Within DFT (LDA), BiSbSTe$_2$ in #12 is found to have a ΔH$_f$ of -0.23 eV atom⁻¹.
Within DFT (LDA), Cu3Au-type Cu$_3$Pt is found to have a ΔH$_f$ of -0.13 eV atom⁻¹. In the lab, it shows a formation enthalpy of -43.19 kJ/mol, or -0.1119 eV/atom (powder, direct synthesis calorimetry).
HfZr$_2$TiSi$_3$Ge in #6 was studied in DFT-r2SCAN, where its ΔH$_f$ equals -0.85 eV atom⁻¹.
KAgSb2S4 in C2 was studied in DFT-PBE, where its ΔH$_f$ equals -0.43 eV atom⁻¹.
Within PET-OMAD-S (machine-learned potential), wurtzite gallium(III) nitride in #186 is found to have a ΔH$_f$ of -0.61 eV atom⁻¹. As measured, it has a formation enthalpy of -100 kJ/mol.
Within DFT-r2SCAN, AgCuSn in #139 is found to have a ΔH$_f$ of 0.09 eV atom⁻¹.
GaVC2 in R3m was studied in DFT (LDA) (remark: doubtful: it includes the strain energy of another functional's geometry), where its ΔH$_f$ equals 0.46 eV atom⁻¹.
Within DFT-PBEsol, K$_4$TaNb$_3$S$_{12}$ in #160 is found to have a ΔH$_f$ of -1.01 eV atom⁻¹.
Within DFT-r2SCAN, wurtzite zinc(II) selenide in #186 (remark: doubtful: it includes the strain energy of another functional's geometry) is found to have a ΔH$_f$ of -0.85 eV atom⁻¹. Measurements on ZnSe (F-43m) find a formation enthalpy of -163 kJ/mol (298 K).
Within DFT (LDA), CaF2-type nickel disilicide (remark: doubtful: it includes the strain energy of another functional's geometry) is found to have a ΔH$_f$ of -0.46 eV atom⁻¹. Experiment gives it a formation enthalpy of -20.85 kcal/mol (298 K).
monoclinic gallia was studied in DFT (LDA), where its ΔH$_f$ equals -2.25 eV atom⁻¹. In experiments on it, the formation enthalpy is -1089 kJ/mol (298.15 K).
β-Sn3N4 in P63/m was studied in DFT-PBE (remark: doubtful: it includes the strain energy of another functional's geometry), where its ΔH$_f$ equals 0.32 eV atom⁻¹.
Sn$_2$GeN$_4$ in #11 was studied in DFT-PBEsol, where its ΔH$_f$ equals 0.13 eV atom⁻¹.
Rb$_2$Pd$_3$Se$_4$ in #70 was studied in PET-OMAD-S+D3(BJ) (machine-learned potential), where its ΔH$_f$ equals -0.67 eV atom⁻¹.
FeAg$_3$ in #221 was studied in DFT (LDA) (remark: not the ground state; doubtful: it includes the strain energy of another functional's geometry), where its ΔH$_f$ equals 0.44 eV atom⁻¹.
Within vdW-DF-C09, ScGe$_2$SbSe$_5$ in #156 (remark: doubtful: it includes the strain energy of another functional's geometry) is found to have a ΔH$_f$ of -0.71 eV atom⁻¹.
BiSbP$_2$O$_8$ in #6 was studied in DFT (LDA) (remark: doubtful: it includes the strain energy of another functional's geometry), where its ΔH$_f$ equals -2.26 eV atom⁻¹.
Within DFT-r2SCAN, PtNi$_2$Si$_6$ in #164 (remark: doubtful: it includes the strain energy of another functional's geometry) is found to have a ΔH$_f$ of -0.34 eV atom⁻¹.
HfZrSe2Te2 in Pm was studied in DFT-PBEsol (remark: doubtful: it includes the strain energy of another functional's geometry), where its ΔH$_f$ equals -1.08 eV atom⁻¹.
Within r2SCAN+rVV10, thorium tritelluride (ThTe$_3$) in #11 (remark: doubtful: it includes the strain energy of another functional's geometry) is found to have a ΔH$_f$ of -1.14 eV atom⁻¹.
VCrP$_2$Se$_8$ in #5 was studied in DFT (LDA) (remark: doubtful: it includes the strain energy of another functional's geometry), where its ΔH$_f$ equals -0.19 eV atom⁻¹.
Within r2SCAN+D4, Bi$_2$BrI$_5$ in #8 (remark: doubtful: it includes the strain energy of another functional's geometry) is found to have a ΔH$_f$ of -0.82 eV atom⁻¹.
Within PET-OMAD-S (machine-learned potential), MgSnS2 in P4/mmm is found to have a ΔH$_f$ of -0.88 eV atom⁻¹.
Within AM05, Cs$_4$RbCa$_2$As$_3$ in #139 is found to have a ΔH$_f$ of -0.66 eV atom⁻¹.